Simulation summary

With rVV10, we obtain for krypton (Kr) (Fm-3m) a volume of 42.3 Å³ per atom.
With r2SCAN+rVV10, we obtain for TiCo4Pt (F-43m) (-0.5% biaxial strain in the (111) plane) (remark: doubtful) a volume of 12.1 Å³ per atom.
Calculations on Cr2MoTe6 (C2/m) with r2SCAN+rVV10 (remark: doubtful) yield a volume of 26.3 Å³ per atom.
Calculations on C18H10Cl2 (P-1) with r2SCAN+D3(BJ)-ATM yield a volume of 10.4 Å³ per atom. Experiment gives C18H10Cl2 (P-1) a volume of 10.80 Å³/atom (293 K, diffraction).
With BEEF-vdW, we obtain for V6NiBi2 (P-62m) a volume of 16.5 Å³ per atom.
Calculations on DyCu2Pb (Fm-3m) with MACE-MPA-0 (machine-learned potential) yield a volume of 19.5 Å³ per atom.
With rigid-ion Morse (force field), we obtain for BaSrO2 (P-6m2) (under uniaxial strain of -2% in the [11-20] direction) a volume of 18.8 Å³ per atom.
With PBEsol, we obtain for Ba4YSbSe8 (Cmmm) a volume of 31.9 Å³ per atom.
Calculations on LiTiPtGa (P-43m) with PET-OMAD-S (machine-learned potential) yield a volume of 14.3 Å³ per atom.
Calculations on neon (Ne) (Im-3m) (at a pressure of 1.5 GPa) with rVV10 (remark: doubtful: two programs disagree under rVV10) yield a volume of 15.2 Å³ per atom.
With r2SCAN+rVV10, we obtain for PtS2F2 (C2/m) (at a pressure of 3 GPa) a volume of 17.0 Å³ per atom.
With PET-OMat-S (machine-learned potential), we obtain for YCo2In (Pmma) a volume of 17.9 Å³ per atom.